Simulation summary

Compound  Space group  Functional  Result  experiment
CuZr6N3  #162  rev-vdW-DF2  mass density 6.74 g/cc; formation energy ΔE_cp relative to the most competing phases 204 meV per atom; D(E_F) 0.55 per eV per atom  -
K3P7  P31m  DFT-HSE06  theoretical bandgap 2.02 eV  -
Rb3P  P63/mmc  DFT-PBE  atomic volume 42.2 A^3/atom  -
paraelectric SbSI  Pnma  rev-vdW-DF2  theoretical bandgap 1.51 eV  band gap 1.89 eV (paraelectric orthorhombic Pnma, single crystal, 300 K, optical absorption spectroscopy)
Rb2AlF5  #123  DFT-HSE06  theoretical bandgap 8.18 eV  -
RbPF6  #225  DFT-r2SCAN  atomic volume 21.6 A^3/atom  -
NaSrBi  #189  DFT-HSE06  theoretical bandgap 0.79 eV  -
Ba2PbWO6  #87  DFT-HSE06  net spin moment 0.00 μB/atom  -